According to r2SCAN, monoclinic O8 Ti1 V3 [P2/m, no. 10] (+1% isotropic strain within the (001) plane) has a lattice constant a of 4.606 Å, a lattice constant b of 2.897 Å, a lattice constant c of 9.033 Å, a density of 4.528 g/cm³, a mean distance to the nearest neighbour of 1.914 Å and a shortest distance from O to its first shell of neighbours of 1.886 Å.

According to PBE, monoclinic Ge2 O6 Ti1 [C2, no. 5] (-2% isotropic strain within the (010) plane) has a lattice constant a of 9.470 Å, a lattice constant b of 5.150 Å, a lattice constant c of 5.758 Å, a density of 3.421 g/cm³, a mean distance to the nearest neighbour of 1.766 Å and a shortest distance from Ge to its first shell of neighbours of 1.752 Å.

At the PBE level, monoclinic Cd1 O6 Sn2 Zn1 [Cm, no. 8] (-2.25% axial strain in the [001] direction) shows a lattice constant a of 11.67 Å, a lattice constant b of 3.280 Å, a lattice constant c of 7.653 Å, a density of 6.095 g/cm³, a mean distance to the nearest neighbour of 2.052 Å and a shortest distance from Cd to its first shell of neighbours of 2.135 Å.

At the PBEsol level, PbFCl-type SrFCl shows a lattice constant a of 4.092 Å, a lattice constant c of 6.916 Å, a density of 4.075 g/cm³, a mean distance to the nearest neighbour of 2.669 Å, a shortest distance from F to its first shell of neighbours of 2.477 Å and a longest distance from F to its first shell of neighbours of 2.477 Å. When SrFCl (P4/nmm) is measured, a = 4.126, c = 6.958 Å.

According to rev-vdW-DF2, trigonal Mo1 Se1 Te3 W1 [P-3m1, no. 164] has a lattice constant a of 3.477 Å, a lattice constant c of 27.69 Å, a density of 8.494 g/cm³ and a mean distance to the nearest neighbour of 2.675 Å.

According to PBE, hexagonal O3 Ti1 Y1 [P63/mmc, no. 194] has a lattice constant a of 3.510 Å, a lattice constant c of 12.12 Å, a density of 4.746 g/cm³ and a mean distance to the nearest neighbour of 2.057 Å.

According to PBE+U, Ba3Eu2Nb4O15 [P-3m1] has a lattice constant a of 5.812 Å and a lattice constant c of 11.89 Å.

According to PBE, rhombohedral S1 Te2 Zr3 [R32, no. 155] (+0.8% isotropic strain within the (0001) plane) has a lattice constant a of 6.439 Å, a lattice constant c of 11.18 Å, a density of 6.963 g/cm³, a mean distance to the nearest neighbour of 2.813 Å, a shortest distance from Zr to its first shell of neighbours of 2.793 Å and a longest distance from Zr to its first shell of neighbours of 2.890 Å.

According to r2SCAN, IrPtGe2 [Pmn21] (-0.8% biaxial strain in the (001) plane) has a lattice constant a of 3.652 Å, a lattice constant b of 5.507 Å, a lattice constant c of 6.287 Å, a density of 13.99 g/cm³, a mean distance to the nearest neighbour of 2.469 Å and a shortest distance from Ir to its first shell of neighbours of 2.483 Å.

At the PBE level, tetragonal Co1 H5 Li1 Sc1 [P4/nmm, no. 129] (-3% isotropic strain within the (001) plane) shows a lattice constant a of 4.376 Å, a lattice constant c of 6.670 Å, a density of 3.013 g/cm³, a mean distance to the nearest neighbour of 1.710 Å, a shortest distance from Co to its first shell of neighbours of 1.545 Å and a longest distance from Co to its first shell of neighbours of 1.581 Å.

At the PBEsol level, cubic As2 Sn3 [Pn-3m, no. 224] (pressurized to 1.5 GPa) shows a lattice constant a of 6.621 Å, a density of 5.788 g/cm³, a mean distance to the nearest neighbour of 2.867 Å, a shortest distance from Sn to its first shell of neighbours of 2.867 Å, a longest distance from Sn to its first shell of neighbours of 2.867 Å and a change in volume of -2.922 %.

At the PBE level, orthorhombic ordered Zr0.25Hf0.75Si [Pmm2, no. 25] shows a lattice constant a of 3.901 Å, a lattice constant b of 7.551 Å, a lattice constant c of 4.856 Å, a density of 8.579 g/cm³, a mean distance to the nearest neighbour of 2.717 Å and a shortest distance from Si to its first shell of neighbours of 2.709 Å.